C<sub>28</sub>H<sub>24</sub>N<sub>2</sub>O<sub>4</sub>S<sub>4</sub> (space group No. 2), P = 2 GPa by r2SCAN+D3(BJ) (remark: without LO-TO splitting) -> highest phonon wavenumber at q = 0 (without LO–TO splitting) 3246 cm-1
CrGeMn<sub>2</sub>S<sub>6</sub> (space group No. 146), +1.5% [0001] uniaxial strain by optB88-vdW -> density of states N(E) averaged over approximately E<sub>F</sub> ± 0.2 eV 0.476 states/eV per atom, spin polarization near the Fermi level -89.05 %, largest local magnetic moment (spin contribution) 2.561 μB
AgLaSe<sub>3</sub>Sr (space group No. 12) by HSE -> computed smallest valence-to-conduction band gap at the same k-point 1.771 eV
CoFeNi<sub>6</sub> (space group No. 123) by DFT-LDA -> bulk modulus B<sub>0</sub> 254 GPa
Au<sub>2</sub>GeS<sub>4</sub>Sr (space group No. 23) by GW (G₀W₀@r2SCAN) -> median energy of optical transitions 6.184 eV
AgLiO<sub>4</sub>W (space group No. 82) by HSE -> volume 16.3 Å3/atom
Au<sub>2</sub>Ga<sub>2</sub>Pb (space group No. 194) by vdW-DF3-opt1 (remark: doubtful) -> density of states N(E) averaged over approximately E<sub>F</sub> ± 0.2 eV 0.373 states/eV per atom
O<sub>6</sub>Sb<sub>2</sub>Zn (space group No. 12) by PET-OMat-S (machine-learned potential) -> volume 12.8 Å3/atom [experiment: O6Sb2Zn (P42/mnm): volume = 11.19 Å³/atom (diffraction)]
Sn2WMoSe8 (space group P3m1), +6.75% shear strain between [0001] and [1-100] by HSE -> density of states N(E) averaged over approximately E<sub>F</sub> ± 0.4 eV 0.148 states/eV per atom
C<sub>6</sub>F<sub>4</sub>S<sub>4</sub> (space group No. 14) by HSE06+D3(BJ) -> volume 15.7 Å3/atom
Pt2S3Te (space group P-1), at 1 GPa by r²SCAN (remark: doubtful: it relaxed to a cell whose proportions differ from the given one's by over 8%) -> volume 21.5 Å3/atom
Ge<sub>2</sub>MnNiSr (space group No. 22), ordered variant in F222 by HSE -> density of states N(E) averaged over approximately E<sub>F</sub> ± 0.4 eV 0.237 states/eV per atom, spin polarization near the Fermi level 55.58 %, largest local magnetic moment (spin contribution) 4.140 μB